{"compound": "GeZr2S3Se3", "space_group": "P3m1", "method": "rVV10", "lowest q = 0 optical phonon frequency ν_opt (minus sign if imaginary) [cm^-1]": 21.32}
{"compound": "Ag2NaInI4 (silver sodium indium iodide)", "space_group": "P2/m", "method": "PET-MAD-S 1.6 (machine-learned potential)", "lowest q = 0 optical phonon frequency ν_opt (minus sign if imaginary) [cm^-1]": 11.14}
{"compound": "Co-Ni-Cu compound CoNiCu", "space_group": "P4mm", "method": "SevenNet-0 (machine-learned potential)", "lowest q = 0 optical phonon frequency ν_opt (minus sign if imaginary) [cm^-1]": 80.22}
{"compound": "solid hydrogen peroxide (HO)", "system": "at 2 GPa", "method": "vdW-DF-cx", "lowest q = 0 optical phonon frequency ν_opt (minus sign if imaginary) [cm^-1]": 124.1}
{"compound": "Cu2InGaS4 (copper indium gallium sulfide)", "space_group": "I-42m", "method": "PET-OMat-S (machine-learned potential)", "lowest q = 0 optical phonon frequency ν_opt (minus sign if imaginary) [cm^-1]": 70.32, "average κL at 300 K [W/mK]": 7.073, "lattice thermal conductivity perpendicular to the c axis at 300 K [W/mK]": 7.480, "c-axis κ_lat at 300 K [W/mK]": 6.260, "directionally averaged lattice thermal conductivity at 300 K without isotope scattering [W/mK]": 7.111}
{"compound": "BaBi2Se4 (barium bismuth selenide)", "space_group": "R-3m", "system": "keeping the BaBi2S4 lattice", "method": "rVV10", "lowest q = 0 optical phonon frequency ν_opt (minus sign if imaginary) [cm^-1]": 38.28}
{"compound": "Hf2CuGe (hafnium copper germanide)", "space_group": "P4/mmm", "method": "MACE-MPA-0 (machine-learned potential)", "lowest q = 0 optical phonon frequency ν_opt (minus sign if imaginary) [cm^-1]": 47.30}
{"compound": "LiGePSe", "space_group": "R3m", "method": "PET-OMat-S (machine-learned potential)", "lowest q = 0 optical phonon frequency ν_opt (minus sign if imaginary) [cm^-1]": 59.27}
{"compound": "Cu2NbAs2", "space_group": "P-3m1", "method": "DFT (PBEsol)", "lowest q = 0 optical phonon frequency ν_opt (minus sign if imaginary) [cm^-1]": 95.85}
{"compound": "La2AuSi (lanthanum gold silicide)", "space_group": "Pmmm", "method": "HSE06 hybrid DFT", "lowest q = 0 optical phonon frequency ν_opt (minus sign if imaginary) [cm^-1]": 47.89}
{"compound": "Sr-Zn-Mg compound Sr4ZnMg", "space_group": "P4/mmm", "method": "HSE06 hybrid DFT", "lowest q = 0 optical phonon frequency ν_opt (minus sign if imaginary) [cm^-1]": 39.75}
{"compound": "In4GaSb5 (indium gallium antimonide)", "space_group": "Imm2", "system": "-2.4% equibiaxial strain in (001)", "method": "PET-OMAD-S (machine-learned potential)", "lowest q = 0 optical phonon frequency ν_opt (minus sign if imaginary) [cm^-1]": 32.31}
{"compound": "In3GaAl2Sb6 (indium gallium aluminum antimonide)", "space_group": "Pmm2", "method": "r2SCAN meta-GGA", "lowest q = 0 optical phonon frequency ν_opt (minus sign if imaginary) [cm^-1]": 37.84}
{"compound": "NaCl-type SnSe", "system": "ε_[111] = -4.5%, uniaxial", "method": "optPBE-vdW", "lowest q = 0 optical phonon frequency ν_opt (minus sign if imaginary) [cm^-1]": -44.83}
{"compound": "PbAg2Se2", "space_group": "P-3m1", "method": "DFT-LDA", "lowest q = 0 optical phonon frequency ν_opt (minus sign if imaginary) [cm^-1]": 62.02}
{"compound": "Sn3PO4F3", "space_group": "R3", "method": "r2SCAN meta-GGA", "lowest q = 0 optical phonon frequency ν_opt (minus sign if imaginary) [cm^-1]": 61.21, "average high-frequency dielectric constant": 3.372, "n_avg (long-wavelength limit, mean over directions)": 1.836, "birefringence n∥ − n⊥ relative to the optic axis": -0.005, "experimental value": "size of the birefringence = 0.027 (at 546 nm, polarizing microscope with Berek compensator)"}